Calculated properties

Task: estimate the DFT (r2SCAN) result for perovskite PrTiO3.
Answer: shear modulus 68 GPa and Young's modulus 182 GPa

Q: What does DFT (r2SCAN) give for the (001) surface of Pb5Bi21MnThTe20Se4S4 (Cm)?
A: The adsorption energy of whole H2O in r2SCAN is -0.70 eV.

Task: estimate the DD-r²SCANH with spin-orbit coupling result for LiZr2N3 (Immm, orthorhombic).
Answer: calculated band gap 1.68 eV

Q: What does hybrid DFT (HSE06) give for Ca3MoO6 (P21/c, monoclinic)?
A: The calculated band gap is 3.80 eV.

Task: estimate the r²SCAN+rVV10 result for Np2Te3 (Pnma, orthorhombic).
Answer: largest atomic moment 3.88 μB and magnetisation 0.00 T

Q: What does DFT (r2SCAN) give for Chevrel-phase YMo6S8?
A: The volume is 18.2 Å³/atom.

Q: What does hybrid DFT (HSE06) give for Cu2ReCl6 (R-3, rhombohedral)?
A: The calculated band gap is 2.12 eV.

Q: What does DFT (r2SCAN) give for α-B2O3 (P3121)?
A: The volume is 9.2 Å³/atom.
In the lab, it shows a volume of 9.05 Å³/atom (diffraction).

Task: estimate the derived from a search for surface states (r²SCAN+rVV10) result for CaMg2Te3 (Pnnm, orthorhombic).
Answer: share of the crystal's semilocal gap that the face keeps 83 %

Task: estimate the r²SCAN+U+rVV10 result for Mg3CoO4 (Pm-3m, cubic).
Answer: largest atomic moment 2.56 μB, magnetisation 0.00 T and lead of parallel spins over the best other order -93 meV per magnetic atom

Task: estimate the r²SCAN+rVV10 result for AsSe2 (C2/m, monoclinic).
Answer: net magnetic moment 0.00 μB/atom

Q: What does r²SCAN+rVV10 give for LiPt2Al (Fm-3m, cubic)?
A: The volume is 13.1 Å³/atom.

Q: What does r²SCAN+rVV10 give for ordered Hg0.3Cd0.7F2 (C2/m, monoclinic)?
A: The formation energy is -2.27 eV/atom.

Q: What does r²SCAN+rVV10 give for NaCaAsO4 (Cmcm, orthorhombic)?
A: The volume is 13.5 Å³/atom.
Experimentally, NaCaAsO4 (Pnma) has a volume of 14.32 Å³/atom (173 K, diffraction).

Q: What does DFT (r2SCAN) give for GaGeAsO6 (P42nm, tetragonal)?
A: The formation energy is -1.69 eV/atom.

Q: What does DFT (r2SCAN) give for Cu3MoAsSe3 (Pma2, orthorhombic)?
A: The formation energy is -0.33 eV/atom.